{"compound": "CsYTe3O8", "space_group": "R-3", "method": "r2SCAN, corrected for spin-orbit coupling", "formation energy [eV/atom]": -1.8}
{"compound": "LiSrAlF6", "space_group": "P-31c", "method": "RPBE", "lattice constant a [Å]": 5.259, "length of lattice vector c [Å]": 10.486, "observed": "a = 5.07, c = 10.19 Å (single crystal)"}
{"compound": "FeAl2O4", "space_group": "Fd-3m", "method": "optB88-vdW", "remark": "in its own antiferromagnetic order", "net magnetic moment μ [Bohr magnetons per atom]": 0.0}
{"compound": "KCu3S2", "space_group": "C2/m", "system": "on the r2SCAN structure", "method": "B3LYP", "computed Eg^dir [eV]": 1.97, "observed": "band gap 1.46 eV (powder, UV-vis absorption)"}
{"compound": "MgFe2O4", "space_group": "Imma", "method": "r2SCANh", "formation energy [eV/atom]": -2.2, "observed": "MgFe2O4 (Fd-3m): formation enthalpy -349.9 kcal/mol (298 K)"}
{"compound": "Th3Si2", "space_group": "P4/mbm", "method": "revTPSS", "net magnetic moment μ [Bohr magnetons per atom]": 0.0}
{"compound": "perovskite NaMnF3", "method": "r²SCAN", "K0 [GPa]": 68}
{"compound": "GdPdBi", "space_group": "F-43m", "method": "BEEF-vdW", "remark": "in its own antiferromagnetic order", "net magnetic moment μ [Bohr magnetons per atom]": 0.0}
{"compound": "sulvanite Cu3VS4", "space_group": "P-43m", "method": "r2SCAN0", "atomic volume [Å3/atom]": 20, "observed": "volume 19.59 Å³/atom (diffraction)"}
{"compound": "Gd4GaSbS9", "space_group": "Aea2", "method": "B3LYP", "atomic volume [Å3/atom]": 24, "observed": "volume 22.16 Å³/atom (293 K, diffraction)"}
{"compound": "CuAl2O4", "space_group": "Fd-3m", "method": "optB88-vdW", "μ_spin(Cu) [μB]": 0.61}
{"compound": "orthorhombic Sb2Se3", "system": "on the r2SCAN+rVV10 structure", "method": "r2SCAN+rVV10 with independent particles and r2SCAN+rVV10's gap", "high-frequency relative permittivity": 16.6, "observed": "electronic permittivity 14.5 (Sb2S3 type, single crystal, in the basal plane, 90 K, infrared reflectivity)"}
{"compound": "strontiofluorite (SrF2)", "method": "r2SCAN+D4", "lattice constant a [Å]": 5.780, "observed": "a = 5.8 Å (300 K)"}
{"compound": "Th3N4", "space_group": "R-3m", "method": "optB88-vdW", "lattice constant a [Å]": 3.884, "length of lattice vector c [Å]": 27.422, "observed": "a = 3.871, c = 27.385 Å (Al4C3 type, 298 K, X-ray powder diffraction)"}
{"compound": "CaB3O3(OH)5·4H2O", "space_group": "P21/c", "method": "r2SCAN+D3", "computed Eg [eV]": 5.7}
{"compound": "β-HfB2O5", "method": "revPBE+D3", "atomic volume [Å3/atom]": 9}
{"compound": "Ag3CuS2", "space_group": "I41/amd", "method": "r2SCAN-L", "lattice constant a [Å]": 8.655, "length of lattice vector c [Å]": 12.027, "observed": "a = 8.648 Å (jalpaite, tetragonal I4_1/amd)"}
{"compound": "cotunnite-type BaI2", "method": "r2SCAN0", "lattice constant a [Å]": 8.949, "b lattice parameter [Å]": 5.355, "length of lattice vector c [Å]": 10.751, "observed": "a = 8.922, b = 5.304, c = 10.695 Å (diffraction, on the paper's own axes)"}
{"compound": "rhombohedral B4C", "system": "on the r2SCAN structure", "method": "DD-RSH-CAM", "computed Eg [eV]": 2.7, "observed": "band gap 2.1 eV (rhombohedral, 298 K, listed as direct)"}
{"compound": "WOF4", "space_group": "P-1", "method": "HSE06", "remark": "it relaxed far from the starting structure", "atomic volume [Å3/atom]": 20, "observed": "WOF4 (C2/m): volume 14.86 Å³/atom (diffraction)"}
{"compound": "Na3Sn2ClF6", "space_group": "R-3c", "system": "on the r2SCAN structure", "method": "PBE0", "computed Eg^dir [eV]": 5.17}
{"compound": "Mn5Si3O12 garnet", "method": "rVV10", "atomic volume [Å3/atom]": 11, "observed": "volume 10.40 Å³/atom (diffraction)"}
{"compound": "pyrite-type MnTe2", "space_group": "Pa-3", "method": "GGA-PBE", "atomic volume [Å3/atom]": 24, "observed": "volume 27.89 Å³/atom (diffraction)"}
{"compound": "half-Heusler MnNiSb", "space_group": "F-43m", "method": "rVV10", "atomic volume [Å3/atom]": 18, "observed": "volume 17.23 Å³/atom (diffraction)"}